First-principles data

Within HSEsol, PtCo$_3$Ni in R3m (ε_[010] = -1.5%, uniaxial) is found to have a density of states within about 0.2 eV of the Fermi level of 0.370 states/eV per atom, a spin polarisation near the Fermi level of -34.81 %, a largest spin moment on one atom of 2.252 μB, an energy relative to the unstrained cell of -28.46 meV/atom and a uniaxial stress, positive in tension of -3.667 GPa. ZrNi$_2$Si$_2$ in I4/mmm (-1% isotropic strain within the (100) plane) was studied in HSE12, where its density of states within about 0.2 eV of the Fermi level equals 0.310 states/eV per atom, its energy relative to the unstrained cell equals 2.770 meV/atom and its mean in-plane stress, positive in tension equals -3.368 GPa. CoPtPd$_2$Si$_5$ in P3m1 was studied in r²SCAN+rVV10, where its density of states within about 0.2 eV of the Fermi level equals 0.347 states/eV per atom. Within r²SCAN, MnFe$_6$ in C2/m (remark: not the ground state; doubtful: it relaxed to a cell whose proportions differ from the given one's by over 8%) is found to have a density of states within about 0.2 eV of the Fermi level of 0.750 states/eV per atom, a spin polarisation near the Fermi level of -63.23 % and a largest spin moment on one atom of 3.501 μB. Li$_3$Zn in Fm-3m was studied in GGA-PBEsol, where its density of states within about 0.2 eV of the Fermi level equals 0.455 states/eV per atom, its mean Fermi velocity equals 7.425 10⁵ m/s, its shear modulus (Hill average) equals 9.38 GPa, its Young's modulus (Hill average) equals 25.04 GPa, its elastic constant C11 equals 28.07 GPa and its elastic constant C12 equals 23.77 GPa. TiNb3Ga4 in Pmm2 (+2% biaxial strain in the (001) plane) was studied in HSE06, where its density of states within about 0.2 eV of the Fermi level equals 0.337 states/eV per atom. Within LDA, rutile MnO$_2$ (+0.75% isotropic strain within the (001) plane) is found to have a density of states within about 0.2 eV of the Fermi level of 0.258 states/eV per atom and a largest spin moment on one atom of 2.605 μB. When unstrained MnO2 (P42/mnm) is measured, the ordered moment is 2.34 μB (for Mn). Within SCAN, CoPtNiSi6 in P3m1 is found to have a density of states within about 0.2 eV of the Fermi level of 0.164 states/eV per atom. Ta in Pm-3n was studied in LDA, where its density of states within about 0.2 eV of the Fermi level equals 1.095 states/eV per atom. Within LDA, InTiPt$_6$ in P4/mmm is found to have a density of states within about 0.2 eV of the Fermi level of 0.548 states/eV per atom. W2GeSn3 in Cm was studied in GGA-PBEsol, where its density of states within about 0.2 eV of the Fermi level equals 0.318 states/eV per atom. Within LDA, Ti2Co in I4/mmm (+1.2% uniaxial strain along [110]) is found to have a density of states within about 0.2 eV of the Fermi level of 0.966 states/eV per atom, a mean Fermi velocity of 2.583 10⁵ m/s and a largest spin moment on one atom of 0.000 μB. SnAu$_2$SbBi$_2$ in Cm (4 GPa) was studied in optPBE-vdW (remark: doubtful: the k-mesh, or the interpolation on it, may be too coarse), where its density of states within about 0.2 eV of the Fermi level equals 0.343 states/eV per atom. Ti$_4$HfSiN$_2$ in P-6m2 was studied in r²SCAN+rVV10, where its density of states within about 0.2 eV of the Fermi level equals 0.602 states/eV per atom. MgLu3Rh3Cu2 in Amm2 (+0.8% biaxial strain in the (001) plane) was studied in GGA-PBEsol, where its density of states within about 0.2 eV of the Fermi level equals 0.424 states/eV per atom, its energy relative to the unstrained cell equals 1.001 meV/atom and its mean in-plane stress, positive in tension equals 1.209 GPa. Ta$_5$Mo$_3$ in P4/mmm was studied in rVV10, where its density of states within about 0.2 eV of the Fermi level equals 0.913 states/eV per atom.